LaYAl2O6 [R32] by SCAN → theoretical energy gap 5.1 eV
tetragonal Sc3Cd2In [P4/mmm], +2.4% (100) biaxial strain by BEEF-vdW → theoretical energy gap 0.0 eV
trigonal Fe3Co2 [P-3m1], -3% (0001) biaxial strain by DFT-PBEsol → DOS near E_F (about ±0.2 eV) 0.683 states/eV per atom, spin polarization around the Fermi energy -46.02 %, highest spin magnetic moment among all atomic sites 2.698 μB, E_strain 24.20 meV atom⁻¹, avg. in-plane stress (+ = tension) -10.53 GPa
C10H15N3O8 [P1], at 2 GPa by DD-RSH-CAM → theoretical minimum vertical band gap 7.838 eV
tetragonal hafnium germanate [I4_1/a], +1.2% (110) biaxial strain by DFT-r2SCAN → strong-absorption onset (α = 10 μm⁻¹) 5.289 eV, reflectance R at λ = 589 nm 12.51 %, n(589 nm) 2.095, extinction coefficient k at 589 nm 0.000, n(193 nm) 2.604, extinction coefficient k at 193 nm 0.476
trigonal ordered Mg0.25Cd0.75S0.25Se0.75 [P3m1] by DFT-PBEsol → elastic stiffness c13 38.22 GPa, elastic stiffness c33 81.78 GPa, elastic stiffness c44 13.04 GPa, isotropic Poisson ratio (VRH) 0.369, longitudinal wave velocity of the polycrystalline aggregate 3.866 km s⁻¹, v_t (polycrystal) 1.764 km s⁻¹
tetragonal GaBN2 [P-4m2] by DFT (LDA) → hole effective mass m_h* harmonically averaged over directions 0.546 m₀
hexagonal gadolinium(III) hydride [P6_3/mmc], -2% (0001) biaxial strain by mBEEF → mean atomic volume 10 Å^3/atom; vs experiment: unstrained GdH3 (P-3c1): volume = 10.13 Å³/atom (diffraction)
monoclinic Al2Se3S2 [Cm], uniaxial strain ε = +1% along [010] by DFT-PBEsol → conduction-band effective mass 0.62 m₀
tetragonal YCuZnGe2 [I4mm] by PET-OMat-S (machine-learned potential) → G_Hill 21.11 GPa, Young's modulus E in the Hill approximation 58.24 GPa, elastic stiffness c11 93.51 GPa, elastic stiffness c12 79.46 GPa, elastic stiffness c13 64.71 GPa, elastic stiffness c33 120.9 GPa
monoclinic Bi6S4Se2Te3 [Cm] by r²SCAN+D3(BJ) (remark: doubtful: it includes the strain energy of another functional's geometry) → enthalpy of formation -0.4 eV atom⁻¹
rhombohedral PtZr3S6Se2 [R-3m] by MACE-MPA-0+D3(BJ) (machine-learned potential) → G_Hill 18.50 GPa, Young's modulus E in the Hill approximation 48.38 GPa, elastic stiffness c11 75.28 GPa, elastic stiffness c12 26.96 GPa, elastic stiffness c13 25.13 GPa, elastic stiffness c33 71.73 GPa